Computed values

Calculations on Bi2 Se2 Te1 (R3m) with HISS yield a computed band gap of 1.0 eV. As measured, Bi2 Se2 Te1 (alloy, R-3m) has a band gap of 0.25 eV (ARPES at 10-80 K).
Calculations on the (11-20) face of strontium uranate (R-3m) (5.8 Å film) with r2SCAN+D3(BJ)-ATM yield an electron affinity of 2.9 eV.
Calculations on the (110) face of Ba1 Sr1 (I4_1/amd) (10.1 Å film) with WC yield a work function of 0.9 eV.
With DFT-PBEsol, we obtain for a Te_Se⁰ center (site 2 of 3) in Se5 Te1 Y4 (C2/m) (30-atom cell, from the pure elements) a formation energy of 0.8 eV.
With DFT-HSE06, we obtain for the (110) face of Al2 Ru3 Ta1 Ti4 (P4mm) (6.4 Å film) a computed band gap of 0.0 eV.
Calculations on a Cl_Se center in Ag2 Ge1 Se4 Zn1 (I-4) (1 in 16) with AM05 (remark: doubtful: it includes the strain energy of another functional's geometry) yield a substitution energy of 0.1 eV.
With LAK, we obtain for tantalum(V) oxide (Pbam) a computed widest gap near the Fermi level of 3.690 eV and a computed gap between filled and empty levels of 3.690 eV. Experiment gives Ta2O5 (phase not stated) a band gap of 4.0 eV (approximate).
Calculations on La4Y4SnGe3O2 (Amm2) with SevenNet-0 (machine-learned potential) yield a volume of 25 Å³/atom.
Calculations on a Pb_Cu center in wurtzite-stannite Cu2HgSiSe4 (1 in 8) with DFT-PBEsol yield a computed widest gap near the Fermi level of 0.205 eV and a computed gap between filled and empty levels of 0.000 eV.
With DFT-r2SCAN, we obtain for a neutral Pt interstitial in Ca2Pt4ZnSn3 (P-4m2) (30-atom cell) a largest shift of a host atom of 1.289 Å.
Calculations on Cu5 Rh1 (R32) with MACE-MPA-0 (machine-learned potential) yield a bulk modulus of 150 GPa.
Calculations on a Ta_V center (next to 3 N) in C3 Ga2 N3 V8 (P-3m1) (4.17% Ta) with DFT-PBEsol yield a density of states within about 0.4 eV of the Fermi level of 0.597 states/eV per atom.
Calculations on a S_O center (next to 6 Ba) in Ba3 Ni1 O4 (R-3c) (1 in 16) with DFT-HSE06 yield a computed widest gap near the Fermi level of 3.360 eV, a computed gap between filled and empty levels of 3.360 eV, a net spin moment of the cell of 8 μB and a largest spin moment on one atom of 1.554 μB.
With DFT-HSE06, we obtain for Cu2 Mg1 S4 Si1 (Pmn2_1) a computed widest gap near the Fermi level of 3.116 eV and a computed gap between filled and empty levels of 3.116 eV. Experiment gives Cu2 Mg1 S4 Si1 (Pmn21) a band gap of 3.2 eV (powder, UV/Vis/NIR diffuse reflectance).
With DFT-r2SCAN, we obtain for the (100) face of Rh1 Sn2 Sr1 Zn1 (P4/nmm) (9.1 Å film) a mean distance to the nearest neighbour of 2.787 Å, a distance between the film's outermost nuclei of 7.292 Å and a shortest distance between two atoms of 2.579 Å.
With DFT-r2SCAN, we obtain for Cd substituting for Pt in L12 CrPt3 (Pm-3m) (1 in 24) a lattice constant a of 3.906 Å, a mean distance from the doped site to its 12 nearest neighbours of 2.786 Å and a change in volume per atom of 0.896 %.
Calculations on Si10 Ta1 W4 (I4/mmm) with DFT (LDA) yield a density of states within about 0.4 eV of the Fermi level of 0.175 states/eV per atom.
With DFT-PBEsol, we obtain for the (10-10) surface of ZrAu2Al (P63/mmc) (11.5 Å film) a computed band gap of 0.0 eV.
With DFT-HSE06, we obtain for the (11-20) face of Ac1 Mg1 O6 Re1 (P312) (5.2 Å film) a computed smallest direct gap of 2.854 eV.
Calculations on the (11-20) face of Ag1 Pt1 Ru2 (R3m) (6.8 Å film) with DFT-HSE06 (remark: doubtful: it includes the strain energy of another functional's geometry) yield a surface energy of 2.2 J/m2.
With TASK, we obtain for the (110) face of H6 Pt1 Sr2 (Cmce) (7.7 Å film) a computed smallest direct gap of 3.109 eV.
Calculations on a v_Te⁰ center in Ga2 In1 Te4 (I-4) (35-atom cell) with DFT-r2SCAN (remark: doubtful: this method may have relaxed the cell to another structure than the given one) yield a density of states within about 0.4 eV of the Fermi level of 0.170 states/eV per atom.
With DFT-r2SCAN, we obtain for Li substituting for Mg in MgZnSiO4 (Pmc21) (1 in 4) a substitution energy of 3.1 eV.
Calculations on Ba1 Ge2 Mn2 (I4/mmm) with DFT-PBEsol yield a volume of 20 Å³/atom.